First-principles data

formula, space group, system, functional, volume [Å³ per atom], measured
SnInAg, C2/m, uniaxial [001] strain of -1%, DFT-r2SCAN, 25, -
CdAl2O4, P-42m, -, DFT-PBEsol, 13, -
Cu5NiCo2, C2/m, -, PET-OMat-S (machine-learned potential), 11, -
C20H12Br2N4O4, Cc, -, SevenNet-l3i5+D3(BJ) (machine-learned potential), 11, -
BaAl2ZrO6, P4/mmm, at 20 GPa, LAK, 10, -
AuTl, Pnma, -, DFT-PBEsol, 23, -
AmO2, I41/amd, -, r²SCAN-L, 17, AmO2 (Fm-3m): volume 12.95 Å³/atom (diffraction)
gray tin (Sn), -, -, PET-OMat-S (machine-learned potential), 37, volume 34.19 Å³/atom (diffraction)
VAgO3, R-3, -, SCAN, 12, VAgO3 (C2/c): volume 14.08 Å³/atom (diffraction)
AlIn4P3SbAs, Cm, "P1 ordered phase, 67% dissimilar pairs", DFT-PBEsol, 26, -
Al3Ir2, I4/mmm, -, DFT-r2SCAN, 14, -
Co8Ru, I4/mmm, -, SevenNet-l3i5 (machine-learned potential), 11, -
SnIrTe4, P2/m, -, BEEF-vdW, 29, -
AlCsSe2, C2/c, -, SCAN, 34, -
RuIr7, Fm-3m, -, GFN1-xTB (tight binding), 15, -
WRbCsO4, I-4, -, DFT-r2SCAN, 31, -